Calculated properties

Task: estimate the DFT (PBEsol) result for WC (space group Fm-3m, #225).
Answer: mean atomic volume 10 A^3/atom
Experiment gives WC (P-6m2) a volume of 10.32 Å³/atom (diffraction).